1. YNi₂In intermetallic (R3̄m): r2SCAN-L calculated band-gap energy 0.0 eV
2. Ga₅AlP₂Sb₄ (P3m1): HSE Hill shear modulus 37.94 GPa, Hill-averaged Young's modulus 94.32 GPa, C11 114.6 GPa, C12 35.41 GPa, C13 29.90 GPa, C33 131.4 GPa
3. TaTiCrRu intermetallic (P4mm): r²SCAN lowest optical-branch frequency at the BZ center (negative for an imaginary mode) 142.5 cm-1
4. TiSiC2 (P-4m2): mBJ hole effective mass (harmonic mean over directions) 1.408 mₑ
5. Al₄CO₄ (Cmc2₁), uniaxial strain ε = +2.25% along [001]: HSE calculated smallest direct gap 5.191 eV, strain energy 3.303 meV/atom, stress along the uniaxial loading direction (positive for tension) 3.864 GPa
6. strontium tin sulfide SrSnS₂ (R3̄m), same cell size and shape as SrPbS₂: GGA-PBEsol lowest optical-branch frequency at the BZ center (negative for an imaginary mode) 46.18 cm-1
7. In₂Si₂O₇ (C2/m): r²SCAN ΔHf -2.5 eV atom⁻¹
8. indium tin antimonide InSn₂Sb (R3m): r²SCAN ρ0λ within the basal plane 13.99 10⁻¹⁶ Ω m², ρ0λ along c 8.128 10⁻¹⁶ Ω m²
9. BaIrSiO₆ (P312), uniaxial strain ε = -2% along [112̄0]: SevenNet-l3i5 (machine-learned potential) strain energy 2.256 meV/atom, stress along the uniaxial loading direction (positive for tension) -2.518 GPa
10. Rb₂AsOF₅ (I4mm): HSE V/N 18 Å3/atom
11. FeAl intermetallic (Pm3̄m): BEEF-vdW calculated band-gap energy 0.0 eV [experiment: band gap = 0 eV (metallic, no gap)]
12. ordered LaP₀.₈As₀.₂ (Immm): SevenNet-l3i5 (machine-learned potential) ΔHf -1.6 eV atom⁻¹